Computed values

Formula & Symmetry & Method & Volume [Å3/atom] & measured \\
\hline
Cu3GeO5 & Pmm2 & PBEsol & 10.9 & - \\
Mn2SnBi & P-6m2 & r2SCAN & 22.6 & - \\
Sn2PtBaAs & No. 107 & PBE & 26.0 & - \\
InNaK2Sb2 & No. 72 & PBE & 35.5 & - \\
HgKAs & No. 194 & r2SCAN & 29.9 & volume = 29.24 Å³/atom (diffraction) \\
BeCa3SiN4 & No. 5 & r2SCAN & 12.1 & - \\
BVO (BiVO4) & No. 146 & PBE & 25.4 & BiVO4 (Pbcn): volume = 13.51 Å³/atom (diffraction) \\
LiB2F7 & No. 5 & PBE & 11.9 & - \\
Cu2ZnTiTe4 & I-42m & r2SCAN+rVV10 & 27.1 & - \\
cubic perovskite rubidium tin bromide & No. 221 & r2SCAN+rVV10 & 38.1 & - \\
InSc2Cl5F2 & No. 12 & r2SCAN+rVV10 & 24.4 & - \\
KNiF4 & P-62m & r2SCAN+U & 14.0 & - \\
Sn2Pd4Sr & No. 140 & PBE & 20.8 & - \\
Pt3Np2Si4 & No. 63 & PBEsol & 17.2 & - \\
BNO4 & No. 152 & HSE06 & 7.5 & - \\
MnCsSb & No. 129 & PBE & 34.9 & - \\